Computed values

crystal; space group; system; functional; remark; volume [Å^3/atom]; lab value
TaSbO5; No. 107; at 5 GPa; MACE-MPA-0 (machine-learned potential); -; 18.2; -
Mn2SbPSe6; No. 146; +1.2% biaxial strain in the (0001) plane; rVV10; -; 24.6; -
Hf3VAlSi3; No. 6; +2.4% uniaxial strain along [010]; DFT (PBEsol); -; 16.4; -
cubic PbZrO3; No. 221; -; DFT (r2SCAN); -; 14.3; PbZrO3 (Pbam): volume 14.27 Å³/atom (100 K, diffraction)
Li3In; No. 225; -; DFT (PBE); -; 18.5; -
AlAg; No. 166; -; MACE-MPA-0 (machine-learned potential); -; 16.8; -
LiTi3O4; No. 65; at 20 GPa; DFT (PBE); -; 8.5; -
InGaNAs; No. 6; -1% uniaxial strain along [010]; DFT (PBEsol); -; 18.5; -
high quartz (SiO2); -; -; DFT (PBE); -; 14.2; volume 13.23 Å³/atom (diffraction)
Ca2FeNbO6; No. 123; -; SevenNet-0 (machine-learned potential); -; 12.7; -
Rb2AgInCl6 double perovskite; -; -; DFT (PBEsol); -; 27.3; -
Rb2Li3FeO4; No. 72; -; PBE+U; -; 14.3; -
3C-SiC; No. 216; -3% biaxial strain in the (110) plane; PBEsol+D3(BJ); -; 9.7; unstrained SiC (F-43m): volume 10.35 Å³/atom (diffraction)
In2SeS; No. 156; -; DFT (LDA); -; 26.6; -
IrPtNi2Si4; No. 6; -; BLYP; -; 14.4; -
brookite (TiO2); -; -; PET-MAD-S 1.6 (machine-learned potential); -; 10.7; volume 10.72 Å³/atom (diffraction)
Cs4HgCdTe2; No. 166; -2% biaxial strain in the (0001) plane; PET-OMAD-S (machine-learned potential); -; 41.1; -
CuFeOTe; No. 156; -; CHGNet 0.3.0 (machine-learned potential); not the ground state; 18.5; -
MgZn5O6; No. 8; -1.6% biaxial strain in the (001) plane; DFT (LDA); -; 11.4; -
V2W3N5; No. 187; +1.2% uniaxial strain along [0001]; DFT (PBE); -; 9.8; -
TaWS4; No. 164; +2.4% biaxial strain in the (0001) plane; PBE+D3(BJ); -; 18.9; -
HfSiO4; No. 51; -; DFT (PBE); -; 23.1; HfSiO4 (I41/amd): volume 10.73 Å³/atom (diffraction)
Cd3F2Br4; No. 139; -; DFT (LDA); -; 28.9; -
Mn2NiAgSb2; No. 160; -; DFT (PBEsol); -; 18.8; -
KYSn2O6; P4/mmm; -; DFT (r2SCAN); -; 13.0; -
GeBiAsTe4; No. 119; -; PET-OMAD-S (machine-learned potential); -; 29.5; -
PdNi3Ge4; No. 6; -; DFT (PBE); -; 14.7; -
Hf3Nb3CrN7; Cm; -1.5% biaxial strain in the (010) plane; SevenNet-0 (machine-learned potential); -; 11.0; -
stannite Ag2ZnSnS4; -; -1.5% biaxial strain in the (110) plane; PET-MAD-S 1.6 (machine-learned potential); -; 22.6; -
GaAl2N3; No. 21; +1% biaxial strain in the (100) plane; DFT (r2SCAN); -; 10.8; -
MnCo; No. 221; -1.5% biaxial strain in the (111) plane; SCAN; -; 11.2; -
CuBC; No. 187; -; SevenNet-l3i5 (machine-learned potential); -; 8.4; -